First-principles data

Compound & Space group & System & Functional & Remark & Result & expt. \\
\hline
Pt$_{4}$ZrS$_{5}$Se$_{5}$ & P3m1 & - & rVV10 & - & formation enthalpy -0.62 eV per atom & - \\
WTi & Fd$\bar{3}$m & - & RPA@r2SCAN & - & formation enthalpy 0.02 eV per atom & - \\
TiN & P63/mmc & started as wurtzite & HSEsol & doubtful: it includes the strain energy of another functional's geometry & E − E$_{rocksalt}$ 157.7 meV per atom & - \\
CuAlSe2 & P42/m & - & HSE06 & - & cell parameter a 6.103 angstrom; c 6.180 angstrom; calculated density 3.585 g/cm³; average nearest-neighbor distance 2.323 angstrom; smallest first-neighbour distance of selenium 2.292 angstrom; maximum distance from Se to its first-shell neighbors 2.416 angstrom & CuAlSe2 (chalcopyrite, I-42d): density = 4.7 g/cm³ \\
BaTiIrGa & F$\bar{4}$3m & - & r2SCAN & - & atomic volume 19.5 Å^3/atom & - \\
MgSnO$_{3}$ & P2$_{1}$/m & ε_[010] = -0.8%, uniaxial & BEEF-vdW & - & atomic volume 13.6 Å^3/atom & - \\
BeCdSe$_{2}$ & Pmn2$_{1}$ & - & PBEsol & doubtful & harmonic average of the effective mass of holes over crystal directions 0.711 mₑ & - \\
In$_{2}$SbGaAlAs$_{5}$ & Cm & ε_[001] = +4.5%, uniaxial & AM05 & - & calculated electronic band gap 0.22 eV & - \\
CaNi$_{2}$Si & Pmmn & - & PBEsol & - & atomic volume 16.5 Å^3/atom & CaNi2Si (P63/mmc): volume = 17.16 Å³/atom (diffraction) \\
zinc-blende AlP & F-43m & +1% biaxial strain in the (110) plane, other dimensions held & SevenNet-0 (machine-learned potential) & - & strain-induced change in total energy 2.526 meV per atom; direction-averaged in-plane stress σ$_{ip}$ (positive for tension) 1.918 GPa & - \\
CaLaTi4Ir6 & I4/mmm & - & r2SCAN & - & formation enthalpy -0.84 eV per atom & - \\
TiSiN$_{2}$O & Cc & - & r2SCAN & - & Debye characteristic temperature from elastic data 572.2 K & - \\
Ti$_{5}$Ga & Cmmm & ε_[001] = +3%, uniaxial & mBEEF & - & atomic volume 16.6 Å^3/atom & - \\
LuTaSe4 & P2/c & - & HSE06 & - & cell parameter a 6.470 angstrom; lattice parameter b 6.942 angstrom; c 6.725 angstrom; calculated density 7.592 g/cm³; average nearest-neighbor distance 2.560 angstrom; cell angle beta (conventional cell) 103.3 ° & - \\
Hf$_{4}$AlPb & I422 & - & r2SCAN & - & mean density of states in a window of roughly ±0.4 eV centred on E$_{F}$ 0.605 states/eV per atom; frequency of the highest optical mode at Γ in the computed cell 372.6 cm-1 & - \\
SrCu2O3 & Pmmn & -1% uniaxial strain along [001] & PBEsol+DMFT & - & calculated electronic band gap 1.11 eV & - \\
ZrTiGe & I4/mmm & - & HSE06 & - & calculated electronic band gap 0.00 eV & - \\
Ag$_{4}$SiGeSe$_{6}$ & Cm & - & MACE-MPA-0 (machine-learned potential) & - & atomic volume 26.2 Å^3/atom & - \\
In$_{4}$P$_{2}$AsSb & P3m1 & - & PBEsol & - & frequency of the lowest Γ-point optical mode (negative values denote imaginary frequencies) 29.50 cm-1; average κ$_{L}$ at room temperature 11.01 W/(m·K); in-plane (⊥ c) lattice thermal conductivity at room temperature 12.23 W/(m·K); mean κ$_{lat}$ of the monoisotopic crystal at room temperature 11.04 W/(m·K) & - \\
K2AuAs & Cmcm & - & HSE06 & doubtful: it includes the strain energy of another functional's geometry & formation enthalpy -0.56 eV per atom & - \\
CoPdCu$_{2}$In & P3m1 & - & PET-OMat-S (machine-learned potential) & not the ground state; without LO-TO splitting & top zone-centre optical mode 248 cm-1 & - \\
TiW3 & Immm & - & WC & - & mean density of states in a window of roughly ±0.2 eV centred on E$_{F}$ 0.734 states/eV per atom; average Fermi velocity 4.489 10⁵ m/s & - \\
Ta$_{3}$Nb$_{3}$As$_{3}$Sb$_{2}$P & C2 & at p = 4 GPa & r2SCAN & without LO-TO splitting & top zone-centre optical mode 362 cm-1 & - \\
InGaTe2 & P4/mmm & - & AM05 & - & calculated electronic band gap 0.00 eV & - \\